Hg2PbSeTe2 [Imm2, orthorhombic]; GLLB-SC (remark: doubtful); directionally averaged hole effective mass (harmonic mean) 0.505 m₀
bismuth antimonate (BiSbO4) [P-4m2, tetragonal], external pressure of 10 GPa; PBEsol; volume change -5.993 %
rhombohedral barium titanium oxide, uniaxial ε_[0001] = +1.6%, ε_⊥ = 0; PBEsol; calculated VBM–CBM gap 2.42 eV [lab value: unstrained BaTiO3 (P4mm): band gap = 3.1 eV (single crystal)]
L10 FeNi [P4/mmm, tetragonal], uniaxial strain ε = +1.6% along [001]; SevenNet-0 (machine-learned potential) (remark: without LO-TO splitting); highest phonon wavenumber at q = 0 (without LO–TO splitting) 281 1/cm
Ga3V3N8 [P-6]; LDA; calculated VBM–CBM gap 0.00 eV
ordered CdS0.25Se0.5Te0.25 [P3m1, trigonal], (0001) biaxial strain, ε = -1.5%; PET-OMat-S (machine-learned potential); average volume per atom 29.9 Å³ per atom
NaLaSn2O6 [P4/mmm]; PBEsol; m_e* 0.22 m₀
ordered HgSe0.4Te0.6 [Cm, monoclinic]; Stillinger-Weber (force field); K_0 46 GPa
Li8PbO6 [R-3], -1.6% uniaxial strain along [0001]; PBE0@PBE; calculated VBM–CBM gap 4.88 eV
AlNi2SbTi2 [R3m, rhombohedral]; PET-OMat-S (machine-learned potential); elastic constant C44 75.05 GPa
AlCu2Sb [Pmn2_1, orthorhombic]; PBE; formation energy from the elements -0.02 eV atom⁻¹
CGeSn [P3m1, trigonal]; PBE (remark: doubtful: it includes the strain energy of another functional's geometry); formation energy from the elements 0.64 eV atom⁻¹
ordered Cd0.5Zn0.5SnO2 [P4mm, tetragonal], external pressure of 6 GPa; PBE+D3(BJ); m_e* 0.53 m₀
Ga5N6Sc [R3, rhombohedral], lattice fixed to that of Ga5AlN6; PBEsol; directionally averaged hole effective mass (harmonic mean) 0.611 m₀
magnesium metavanadate (MgV2O6) [C2/m, monoclinic]; PET-MAD-S 1.6 (machine-learned potential); average volume per atom 13.3 Å³ per atom [lab value: volume = 11.28 Å³/atom (diffraction)]
Fe3CoMn3 [Cm]; LDA (remark: doubtful); electronic DOS in a window of about ±0.2 eV centered on the Fermi energy 1.514 states/eV per atom